First-principles data

cubic perovskite monostrontium ruthenate
functional: DFT-PBE
total magnetic moment per atom: 0.34 μ_B/atom
expt.: SrRuO3 (orthorhombic perovskite, Pnma): saturation moment per atom 0.28 μB

AgCuSn (space group I4/mmm), +2% [110] uniaxial strain
functional: revTPSS
electronic density of states near the Fermi level (within about 0.2 eV): 0.329 states/eV per atom

delta-WN (space group P-6m2), +0.8% biaxial strain in the (0001) plane
functional: PBE+SOC
computed bandgap energy: 0.00 eV

SnCdSe$_2$ (space group R-3m)
functional: DFT-PBEsol
volumetric mass density: 6.666 g/cc
⟨d$_{NN}$⟩: 2.864 Å
unit cell dimension a: 4.122 Å
average distance from the Cd site to its 6 nearest neighbors: 2.833 Å

layered perovskite K$_2$MgF$_4$
functional: DFT-r2SCAN
computed min. direct gap: 7.643 eV

ordered Ga$_{0.5}$Al$_{0.5}$As (space group Cm)
functional: HSEsol
computed min. direct gap: 1.862 eV

ruthenium tetraoxide (space group C2/c), +0.8% [001] uniaxial strain
functional: rev-vdW-DF2
average electron effective mass: 2.49 m_0

Cd2HgTe3 (space group P3m1)
functional: PBEsol+D3(BJ)
bulk modulus B: 50 GPa

mercury(II) sulfate (space group F-43m)
functional: DFT-r2SCAN
remark: doubtful
hole effective mass (harmonic mean over directions): 7.090 m_0

TiRh$_3$ (space group Pm-3m), in the unit cell of TiPd$_3$
functional: DFT-PBEsol
⟨d$_{NN}$⟩: 2.736 Å
average distance from the Rh site to its 12 nearest neighbors: 2.736 Å

TaRu$_2$Ag (space group Fm-3m)
functional: DFT-PBE
electronic density of states near the Fermi level (within about 0.2 eV): 1.375 states/eV per atom
Fermi-surface average of v$_F$: 2.847 10⁵ m/s

InSbSeTe$_2$, nanosheet, in the unit cell of BiSbSeTe$_2$
functional: DFT-PBE
⟨d$_{NN}$⟩: 2.967 Å
vertical height h between the lowest and highest atoms: 6.747 Å
average distance from the In site to its 6 nearest neighbors: 2.970 Å

Al$_2$NP (space group P-4m2)
functional: RPBE
electronic density of states near the Fermi level (within about 0.2 eV): 0.070 states/eV per atom

Hf$_3$Ti$_2$NbN$_6$ (space group Amm2), applied [001]–[010] shear of +2.25%
functional: PET-OMat-S (machine-learned potential)
energy difference ΔE with respect to the unstrained lattice: 2.533 meV atom⁻¹
shear stress σ$_s$: 3.384 GPa

Hf$_2$TaC$_3$ (space group Immm)
functional: DFT-PBE
remark: doubtful: it includes the strain energy of another functional's geometry
formation energy per atom: -0.90 eV atom⁻¹

CuMnO2 (space group P-1), at 10 GPa
functional: DFT-PBEsol
unit cell dimension a: 2.785 Å
b-axis lattice constant: 2.910 Å
lattice parameter c: 5.845 Å
volumetric mass density: 6.066 g/cc
⟨d$_{NN}$⟩: 1.827 Å
shortest O–neighbor distance in the first coordination shell: 1.808 Å
expt.: CuMnO2 (crednerite, C2/m) at ambient pressure: density 5380 kg/m³, or 5.38 g/cm³; CuMnO2 (triclinic distorted delafossite, C-1 setting, P-1): a = 5.575, b = 2.88, c = 5.893 Å (2 K, neutron powder diffraction, on the paper's own axes)